Simulation summary

compound; symmetry; case; functional; remark; atomic volume [A^3/atom]; lab value
ordered Ga₀.₆Al₀.₄P₀.₈As₀.₂; R3m, #160; -; r2SCAN meta-GGA; -; 21; -
stannous bromide (SnBr₂); Pnma, #62; uniaxially strained by -1.5% along [001]; DFT-LDA; -; 29; -
CdSiO3; R-3; -; r2SCAN meta-GGA; -; 10; CdSiO3 (P21/c): volume 12.62 Å³/atom (293 K, diffraction)
ordered Ba₀.₂₅Ca₀.₇₅O; Cmmm, #65; external pressure of 4.5 GPa; rigid-ion Morse (force field); -; 15; -
Ga2B2N3P; P3m1; -; rev-vdW-DF2; -; 12; -
ScInSe₂; P4/mmm, #123; -; r2SCAN meta-GGA; -; 24; -
BiBa₄O₆; R3̄c, #167; -2.4% (101̄0) biaxial strain; DFT (PBEsol); -; 18; -
TaAl6; C2/m; -; HSE06 hybrid DFT; -; 17; -
CFC-13 (CClF₃); Cmc2₁, #36; -; HSE06+D3; doubtful: two programs disagree under rev-vdW-DF2; 17; -
discandium carbide (Sc₂C); P3̄m1, #164; external pressure of 8 GPa; DFT (PBEsol); -; 16; -
LaRh6Ge4; P-6m2; -; SevenNet-0 (machine-learned potential); -; 16; -
β1-potassium hexafluorouranate(IV); -; -; HISS; -; 15; volume 15.49 Å³/atom (diffraction)
Ca₃SiO; Imma, #74; -; MACE-MPA-0 (machine-learned potential); -; 22; Ca3SiO (Pnma): volume 20.98 Å³/atom (diffraction)
Ni₂PdRhGe₂; P4mm, #99; uniaxially strained by +1.5% along [100]; DFT (PBEsol); -; 13; -
alpha-krypton difluoride; -; external pressure of 1 GPa; SevenNet-l3i5+D3(BJ) (machine-learned potential); -; 19; -
AuKSe; P4/nmm, #129; -; MACE-MPA-0 (machine-learned potential); -; 27; AuKSe (Cmcm): volume 29.27 Å³/atom (diffraction)
SiCl₃; R3̄, #148; -; r2SCAN+D3(BJ); -; 28; -
Ag₆Au; R3̄m, #166; external pressure of 10 GPa; GFN1-xTB (tight binding); -; 18; -
magnesium germanide (Mg₂Ge); P4/nmm, #129; -; r2SCAN meta-GGA; -; 20; -
PtNi₃La₄O₁₀; P1̄, #2; -; r2SCAN meta-GGA; -; 13; -
VSeTe; P3m1, #156; -; r2SCAN+rVV10; -; 23; -
ordered Sc₀.₂₅Ga₀.₂₅In₀.₂₅Al₀.₂₅N; Pm, #6; -; PET-OMat-S (machine-learned potential); -; 13; -
HfIrFeB2; I-4m2; -; MACE-MPA-0 (machine-learned potential); -; 11; -
GaAlBi2; Pmm2; -; BEEF-vdW; -; 34; -
ordered Sc₀.₂₅Ga₀.₂₅Al₀.₅N; C2/m, #12; -; DFT (PBEsol); -; 9; -
AlInCoSe₄; I4̄, #82; -; SevenNet-0 (machine-learned potential); -; 26; -
AgScSe₂; P3̄m1, #164; +0.75% (101̄0) biaxial strain; HSE06 hybrid DFT; -; 22; -
Zn₄NbMn; F4̄3m, #216; -; DFT (PBEsol); -; 14; -
ZnSc₃; Pm3̄m, #221; -; MACE-MPA-0 (machine-learned potential); -; 21; -
In₂Sc₅N₇; C2/m, #12; C2/m site ordering, fraction of unlike pairs = 33%; DFT (PBEsol); -; 12; -
Mg6BiSbN; F-43m; +1% biaxial strain in the (001) plane; DFT (PBEsol); -; 20; -
CsHfBr3; P63/mmc; -; DFT (PBEsol); -; 31; -